Simulation summary

rhombohedral YTb3Tl4S8 in R-3m, rhombohedral; r2SCAN+rVV10; V/N 25.9 Å3/atom
orthorhombic Ag6Pd6Ca in Immm, orthorhombic; r2SCAN; V/N 17.5 Å3/atom
triclinic C16H18N2O3S in P-1, triclinic; r2SCAN+rVV10; V/N 9.1 Å3/atom
BaAg2Nb2O7 in Imm2; r2SCAN; V/N 14.4 Å3/atom
monoclinic Pd3MgP in P2_1/c, monoclinic; r2SCAN; V/N 15.7 Å3/atom
orthorhombic LiSH in Pmc2_1, orthorhombic; r2SCAN; V/N 15.7 Å3/atom; vs observed: volume 15.81 Å³/atom (diffraction)
NaLiPbF6 in P-31c; r2SCAN; V/N 13.4 Å3/atom
tetragonal Bi2Pt4Hf3Sb2 in I-42m, tetragonal; r2SCAN; V/N 23.7 Å3/atom